Calculated properties

optB88-vdW predicts that chalcopyrite-type LiPN2 (-1.5% (001) biaxial strain) has an average volume per atom of 9.3 Å³/atom. In experiments on unstrained LiPN2 (I-42d), the volume is 9.31 Å³/atom (diffraction).

PBE+D3(BJ) gives monoclinic GaIn2Te2S2 (Pm, monoclinic) a cell length a of 7.372 angstrom, a b-axis lattice constant of 4.096 angstrom, a lattice parameter c of 13.13 angstrom, a mass density of 5.191 g/cm^3, a mean distance to the closest neighbouring atom of 2.584 angstrom and a lattice parameter β (conventional cell) of 93.43 deg.

SCAN gives cubic InCu (Pm-3m, cubic) (remark: doubtful) a ⟨v_F⟩ of 11.38 10⁵ m/s.

B3LYP predicts that cubic SnOS (P213, cubic) (under uniaxial strain of +3% in the [110] direction) has a calculated smallest direct gap of 1.261 eV.

SevenNet-0 (machine-learned potential) predicts that hexagonal MoW2N3 (P-6m2, hexagonal) has a ΔH_f of -0.29 eV atom⁻¹.

GGA-PBEsol predicts that NiCO3 (R-3c) has a calculated smallest direct gap of 1.507 eV.

GGA-PBE gives trigonal Sn2Ge5Si5 (P3m1, trigonal) (under uniaxial strain of +3% in the [11-20] direction) a cell length a of 4.101 angstrom, a lattice parameter c of 19.99 angstrom, a mass density of 4.151 g/cm^3, a mean distance to the closest neighbouring atom of 2.467 angstrom, a minimum first-shell coordination distance d_min of Si of 2.354 angstrom and a first-shell Si bond distance (max.) of 2.625 angstrom.

GGA-PBEsol predicts that iron pyrite (FeS2) (remark: doubtful: the gap is so narrow that the bands may be inverted) has an electron effective mass of 0.34 m0.

PBE+D3(BJ) gives Sn4PbGe3 (Pm) (+1.5% shear strain between [010] and [001]) a near-Fermi-level density of states (DOS, window half-width ≈ 0.2 eV) of 0.097 states/eV per atom.

GGA-PBEsol predicts that a free-standing 2D crystal of MoW2S6 has an ionization potential of 5.81 eV.

GFN1-xTB (tight binding) predicts that tetragonal ordered Sn0.3Si0.7 (I-4m2, tetragonal) has an average volume per atom of 25.0 Å³/atom.

r2SCAN meta-GGA predicts that VO2 (I4/m) has a magnetic moment per atom of 0.33 μB per atom.

GGA-PBE predicts that rhombohedral Y4LaN5 (R-3m, rhombohedral) (+1% (0001) biaxial strain) has an E_strain of 3.076 meV atom⁻¹ and an average in-plane stress (σ_xx + σ_yy)/2 (tensile > 0) of 3.151 GPa.

DFT-LDA predicts that B3PAsSb (Cm) (remark: doubtful: it includes the strain energy of another functional's geometry) has a ΔH_f of 0.01 eV atom⁻¹.

GGA-PBE gives tetragonal Pb2NaCsI6 (P4/mmm, tetragonal) (remark: doubtful: it includes the strain energy of another functional's geometry) a ΔH_f of -0.97 eV atom⁻¹.

GGA-PBE predicts that hexagonal ordered In0.5Al0.5N (P-6m2, hexagonal) has an electron effective mass of 0.16 m0.

GFN1-xTB (tight binding) predicts that tetragonal ordered Sn0.1Si0.4Ge0.5 (I-4, tetragonal) has an isotropic aggregate V_S of 2.966 km s⁻¹ and a Debye temperature from elastic wave velocities of 342.5 K.

DFT-LDA predicts that tetragonal SnTiBa2O6 (P4/mmm, tetragonal) (+1% (001) biaxial strain) has an average volume per atom of 13.2 Å³/atom.

PET-MAD-S 1.6 (machine-learned potential) predicts that orthorhombic Zn2CdO3 (Imm2, orthorhombic) (+0.75% (001) biaxial strain) has a lowest optical-branch frequency at the BZ center (negative for an imaginary mode) of 82.75 cm^-1.

PET-OMat-S (machine-learned potential) predicts that orthorhombic Sn3TiO8 (Immm, orthorhombic) has an average volume per atom of 12.1 Å³/atom.

PET-MAD-S 1.6 (machine-learned potential) predicts that half-Heusler CuMgSb (F-43m, cubic) ((001) biaxial strain, ε_∥ = +1.5%, ε_⊥ = 0) has an E_strain of 3.999 meV atom⁻¹ and an average in-plane stress (σ_xx + σ_yy)/2 (tensile > 0) of 2.097 GPa.

GGA-PBEsol predicts that orthorhombic Cu2AgNi (Pmm2, orthorhombic) has an average volume per atom of 12.5 Å³/atom.

r2SCAN meta-GGA predicts that cubic Laves phase lanthanum dialuminide (Fd-3m, cubic) has a near-Fermi-level density of states (DOS, window half-width ≈ 0.2 eV) of 0.569 states/eV per atom.

GFN1-xTB (tight binding) predicts that CuPt-ordered Ga2PAs (R3m) (+1.5% biaxial strain in the (0001) plane) has an average volume per atom of 23.7 Å³/atom.

r2SCAN meta-GGA predicts that L21 Co2MnSi has a near-Fermi-level density of states (DOS, window half-width ≈ 0.2 eV) of 0.282 states/eV per atom, a ⟨v_F⟩ of 5.671 10⁵ m/s, a spin polarization around the Fermi energy of 99.24 % and a maximum site-projected spin moment of 3.079 μB. Measurements on it find an ordered moment of 3.6 μB (L21, for Mn).

DFT-LDA predicts that B2 AuTi (remark: doubtful; without LO-TO splitting) has an ω_max(Γ) of 150 cm^-1.

GGA-PBE predicts that trigonal ordered MoSe0.5Te1.5 (P3m1, trigonal) (+0.75% (0001) biaxial strain) has a harmonic mean of the directional hole effective masses of 1.262 m0.

GFN1-xTB (tight binding) gives rhombohedral Ti4C3N (R-3m, rhombohedral) an average volume per atom of 9.7 Å³/atom.

GGA-PBE predicts that cubic ordered Ta0.5Nb0.5Co2 (F-43m, cubic) (in the ferromagnetic phase) has a near-Fermi-level density of states (DOS, window half-width ≈ 0.2 eV) of 1.510 states/eV per atom, a spin polarization around the Fermi energy of -6.17 % and a maximum site-projected spin moment of 0.153 μB.

PBE+U gives tetragonal Fe2LiK3F9 (P4/mmm, tetragonal) a maximum site-projected spin moment of 4.150 μB.

r2SCAN meta-GGA predicts that silicon-XII (-2% (0001) biaxial strain) (remark: without LO-TO splitting) has an ω_max(Γ) of 503 cm^-1. In the lab, unstrained Si (Fd-3m) shows a highest zone-centre phonon of 521 cm⁻¹ (at room temperature, by Raman spectroscopy).

PBE+D3(BJ) predicts that rhombohedral Sb2Se2Te (R-3m, rhombohedral) (at the lattice parameters of Ga2Se2Te) has a near-Fermi-level density of states (DOS, window half-width ≈ 0.2 eV) of 0.189 states/eV per atom.